DFT results

Within r²SCAN+D3(BJ), CaAcGaO4 (I4mm) (same cell size and shape as SrAcGaO4) is found to have a total (electronic + ionic) dielectric constant of 43.0. Within DFT-r2SCAN, GaPS3Se (P1) is found to have a total (electronic + ionic) dielectric constant of 8.2. KInMo2O8 (P-3m1) was studied in DFT-r2SCAN, where its total (electronic + ionic) dielectric constant equals 6.5. Sr2SnO4 (Cmce) was studied in DFT-PBEsol, where its total (electronic + ionic) dielectric constant equals 21.8. zinc metasilicate (Ibam) was studied in DFT-r2SCAN, where its total (electronic + ionic) dielectric constant equals 5.4. sodium bisulfide (I4/m) was studied in DFT-r2SCAN, where its total (electronic + ionic) dielectric constant equals 9.2. Cu2MgSiO4 (C2/m) was studied in DFT-r2SCAN, where its total (electronic + ionic) dielectric constant equals 9.4. MgTl2Cl4 (C2/m) was studied in DFT-PBEsol, where its total (electronic + ionic) dielectric constant equals 14.4. Within DFT-r2SCAN, CuAgB2S2Se2 (C2) (+1.6% biaxial strain in the (010) plane) is found to have a total (electronic + ionic) dielectric constant of 10.2. RbKAu2SeS (Amm2) was studied in DFT-r2SCAN, where its total (electronic + ionic) dielectric constant equals 8.6. Cd2Zn2S3Se (P3m1) was studied in DFT-PBEsol (remark: doubtful), where its total (electronic + ionic) dielectric constant equals 10.0. half-Heusler TiPtGe (under uniaxial strain of +1.5% in the [110] direction) was studied in r²SCAN+D3(BJ)-ATM, where its total (electronic + ionic) dielectric constant equals 22.4. Within DFT-r2SCAN, hafnium disulphide (Pbca) is found to have a total (electronic + ionic) dielectric constant of 22.0. Measurements on HfS2 (CdI2 type, P-3m1) find a static permittivity of 23.1 (in the basal plane, 298 K, infrared reflectance). Within DFT-PBEsol, LaTlS2 (R-3m) is found to have a total (electronic + ionic) dielectric constant of 22.4. Within DFT-PBEsol, Mg2ThS4 (Cmmm) is found to have a total (electronic + ionic) dielectric constant of 19.7. ZnYGaSe2STe (P1) was studied in DFT-r2SCAN (remark: doubtful: it relaxed to a cell whose proportions differ from the given one's by over 8%), where its total (electronic + ionic) dielectric constant equals 13.4. La2Y2O4TeSe (Amm2) was studied in DFT-r2SCAN, where its total (electronic + ionic) dielectric constant equals 26.9. Within DFT-PBEsol, K2TlAsI6 (R3) (remark: doubtful) is found to have a total (electronic + ionic) dielectric constant of 20.4. Ca2Sn3O8 (C2/m) was studied in r²SCAN+D3(BJ)-ATM, where its total (electronic + ionic) dielectric constant equals 8.9. LuSnSbO6 (P312) was studied in r²SCAN+D3(BJ), where its total (electronic + ionic) dielectric constant equals 11.6. Within DFT-PBEsol, K2HfTeO6 (Fm-3m) (under uniaxial strain of -1.2% in the [001] direction) is found to have a total (electronic + ionic) dielectric constant of 17.1. B3N2P (I-4m2) was studied in GAM, where its total (electronic + ionic) dielectric constant equals 9.6. MgCdZn2TeSe3 (Cm) was studied in DFT-PBEsol (remark: doubtful), where its total (electronic + ionic) dielectric constant equals 10.1. Within DFT-r2SCAN, CaSnF6 (P312) (8 GPa) is found to have a total (electronic + ionic) dielectric constant of 7.3. Cs3Ag3As2 (R-3m) (same cell size and shape as Cs3Ag3P2) was studied in DFT-PBEsol, where its total (electronic + ionic) dielectric constant equals 12.1. CuAuAl2O4 (P-6m2) (1 + 1 superlattice) was studied in GAM, where its total (electronic + ionic) dielectric constant equals 10.8. cubic perovskite BZO (under uniaxial strain of +2% in the [001] direction) was studied in DFT-PBEsol, where its total (electronic + ionic) dielectric constant equals 158.6. In the lab, unstrained BaZrO3 (perovskite, Pm-3m) shows a static permittivity of 43 (298 K). Al5P2As3 (I-4m2) (1.5 GPa) was studied in DFT-PBEsol, where its total (electronic + ionic) dielectric constant equals 11.0. Within DFT-PBEsol, scandium sesquisulfide (R-3c) ((11-20) biaxial strain, ε = +0.8%) is found to have a total (electronic + ionic) dielectric constant of 23.5. lutetium orthotantalate (I41/a) (same cell size and shape as LuVO4) was studied in DFT-r2SCAN, where its total (electronic + ionic) dielectric constant equals 28.2. In the lab, unstrained LuTaO4 (M'-type fergusonite, P2/a, P2/c) shows a static permittivity of 16.2 (ceramic, 300 K, infrared reflectivity fit). Within DFT-r2SCAN, LaNbO4 (I41/a) (+1.6% biaxial strain in the (001) plane) is found to have a total (electronic + ionic) dielectric constant of 17.0. When unstrained LaNbO4 (C2/c) is measured, the static permittivity is 19.3 (powder, microwave dielectric measurement). Ba2Sc2O5 (C2/m) was studied in DFT-r2SCAN, where its total (electronic + ionic) dielectric constant equals 15.6.